Simulation summary

1. Hf4ZrSe10 [P-3m1], +2.4% biaxial strain in the (0001) plane: PBE+D3(BJ) (remark: doubtful: the gap is so narrow that the bands may be inverted) hole mass (harmonic mean over directions) 0.411 m_e
2. VO$_{2}$(R), +2% uniaxial strain along [100], other dimensions held: DFT-PBEsol net moment 0.33 μB/atom
3. HfNBr, sheet: SCAN electron affinity 4.28 eV
4. monoclinic RhCo$_{2}$ [C2/m, no. 12], -1% uniaxial strain along [010]: DFT-PBEsol net moment 1.21 μB/atom
5. half-Heusler ScPdSb [F-43m]: DFT-PBEsol (remark: without LO-TO splitting) top optical phonon 220 cm-1
6. AlBN2 [Cmm2]: hybrid DFT (HSE06) calculated smallest direct gap 3.635 eV
7. trigonal Mo$_{3}$CrS$_{4}$Se$_{4}$ [P3m1, no. 156], +0.8% uniaxial strain along [11-20]: GFN1-xTB (tight binding) (remark: doubtful: it relaxed to a cell whose proportions differ from the given one's by over 8%) calculated band gap 0.00 eV
8. monoclinic HfGePbO$_{6}$ [P2, no. 3]: DFT-PBEsol mean distance from the Hf site to its 4 nearest neighbours 1.924 Å
9. monoclinic WPtSe$_{4}$ [P2/m, no. 10]: rSCAN (remark: doubtful: it includes the strain energy of another functional's geometry) energy of formation -0.25 eV/atom
10. cubic K$_{2}$SeBr$_{6}$ [Fm$\bar{3}$m, no. 225]: GW (G₀W₀@PBEsol) calculated band gap 2.91 eV
11. PtRu2Ni [P-6m2]: DFT (r2SCAN) density of states within about 0.2 eV of the Fermi level 1.200 states/eV per atom, mean Fermi velocity 3.194 10⁵ m/s
12. Ni2CuSn [Fm-3m]: DFT-PBE lattice constant a 5.992 Å, density 9.251 g/cm³, mean distance to the nearest neighbour 2.595 Å; vs measured: a = 5.934 Å (D0_3)
13. hexagonal W$_{3}$Mo$_{5}$N$_{8}$ [P$\bar{6}$m2, no. 187]: DFT (r2SCAN) lattice constant a 2.847 Å, lattice constant c 22.98 Å, density 11.77 g/cm³, mean distance to the nearest neighbour 2.159 Å, shortest distance from Mo to its first shell of neighbours 2.136 Å, longest distance from Mo to its first shell of neighbours 2.217 Å
14. Pt4GeSi3 [Pm]: DFT-PBE density of states within about 0.2 eV of the Fermi level 0.245 states/eV per atom
15. rock salt PbSe, +1.6% biaxial strain in the (001) plane: GW (G₀W₀@PBE) calculated smallest direct gap 0.840 eV; vs measured: unstrained PbSe (rocksalt, Fm-3m): smallest direct gap = 0.29 eV (300 K, direct)
16. ZrSiC2 [P63mc]: DFT-PBEsol hole mass (harmonic mean over directions) 0.201 m_e
17. trigonal Zn$_{6}$SeTe$_{5}$ [P$\bar{3}$m1, no. 164]: PET-MAD-S 1.6 (machine-learned potential) energy of formation -0.29 eV/atom
18. orthorhombic MgAl$_{2}$O$_{4}$ [Imma, no. 74]: SevenNet-0 (machine-learned potential) bulk modulus 189 GPa; vs measured: MgAl2O4 (cubic, Fd-3m): bulk modulus = 197.9 GPa
19. orthorhombic ZrWC$_{2}$ [Pmm2, no. 25]: DFT (r2SCAN) longest distance from Zr to its first shell of neighbours 2.450 Å
20. monoclinic Sn$_{2}$HfGeN$_{4}$ [Cm, no. 8], +1.5% uniaxial strain along [100]: HSE06@PBE calculated smallest direct gap 2.336 eV
21. orthorhombic TmHo$_{2}$Co$_{2}$Ge$_{7}$ [Amm2, no. 38]: DFT-PBE volume 18.2 Å³/atom
22. cubic Na$_{2}$MoO$_{4}$, +0.5% uniaxial strain along [001]: DFT-PBEsol lowest optical phonon at the zone centre (negative if imaginary) 111.2 cm⁻¹, mean electronic relative permittivity 2.937, long-wavelength refractive index (mean over directions) 1.714, birefringence (extraordinary less ordinary index) 0.003; vs measured: unstrained Na2MoO4 (Fd-3m): refractive index = 1.714 (powder, at 589 nm, grain immersion)
23. orthorhombic Ga$_{3}$AlAs$_{4}$ [Pmm2, no. 25], +2% uniaxial strain along [100]: HSE06@PBE calculated band gap 1.39 eV; vs measured: Ga0.75Al0.25As (alloy, F-43m): band gap = 1.81 eV (film, 300 K, direct, reflectivity)
24. defect chalcopyrite HgGa$_{2}$Se$_{4}$, +2% biaxial strain in the (001) plane: TPSS calculated smallest direct gap 1.070 eV; vs measured: unstrained HgGa2Se4 (thiogallate, I-4): smallest direct gap = 1.95 eV (300 K, optical)